{"compound": "γ-MnO2", "space_group": "C2/m", "system": "start: r²SCAN", "method": "spin-polarised G0W0@r²SCAN", "lowest empty d level relative to the conduction band minimum (G0W0 on top of r²SCAN) [eV]": 0.00}
{"compound": "Na3PaF8", "space_group": "I4/mmm", "method": "the RPA on the volume (on PBEsol's orbitals)", "RPA atomic volume [Å³/atom]": 13.41, "experiment": "volume 13.79 Å³/atom (diffraction)"}
{"compound": "Li4Ca3V2N6", "space_group": "C2/m", "method": "hybrid DFT (HSE06)", "calculated energy band gap [eV]": 1.13}
{"compound": "Hf5Os3", "space_group": "P6_3/mcm", "method": "DFT-PBE", "mean atomic volume [Å³/atom]": 19.0}
{"compound": "CrRu2O6", "space_group": "P4_2/mnm", "method": "DFT-PBEsol", "crystal density [g/cm³]": 6.49, "electronic DOS g(E_F) [per eV per atom]": 0.51}
{"compound": "Ca2CdP2", "space_group": "Cmc2_1", "method": "DFT (r2SCAN)", "crystal density [g/cm³]": 3.56, "energy relative to competing phases [meV atom⁻¹]": -51, "cohesive energy per atom [eV atom⁻¹]": 3.49}
{"compound": "BaSrMnGaO5", "space_group": "Cm", "method": "r²SCAN+U+rVV10", "mean atomic volume [Å³/atom]": 14.0}
{"compound": "SrLaTe2", "space_group": "R-3m", "method": "DFT-PBE", "heat of formation [eV atom⁻¹]": -1.63}
{"compound": "monoclinic HfO2", "space_group": "P21/c", "method": "r²SCAN+rVV10", "calculated E_g (direct) [eV]": 4.66, "experiment": "smallest direct gap 5.61 eV (monoclinic, powder, 300 K, diffuse reflectance)"}
{"compound": "SmAcAl", "space_group": "Pnma", "method": "the free ion's multiplets", "μ_eff (free f ion, 300 K) [Bohr magnetons]": 1.6}
{"compound": "CoZr4S8", "space_group": "Pm", "method": "DFT (r2SCAN)", "heat of formation [eV atom⁻¹]": -1.64}
{"compound": "CsPaS3", "space_group": "P6_3/mmc", "method": "r²SCAN+rVV10", "calculated energy band gap [eV]": 1.39}
{"compound": "Na3Mn2Cl5F2", "space_group": "C2/m", "method": "r²SCAN+U", "highest magnetic moment on any atom [Bohr magnetons]": 4.19, "magnetization [T]": 0.00, "magnetic energy difference ΔE = E_other − E_FM (lowest-energy other order) [meV per magnetic atom]": -21.9}
{"compound": "CsMn2AsS", "space_group": "I4mm", "method": "DFT-PBE", "heat of formation [eV atom⁻¹]": -0.62}
{"compound": "Li5AlS4", "space_group": "P2_1/m", "method": "DFT-PBE", "net magnetization [μB per atom]": 0.00}
{"compound": "W2MnB2", "space_group": "P4/mbm", "method": "DFT (r2SCAN)", "net magnetization [μB per atom]": 0.00}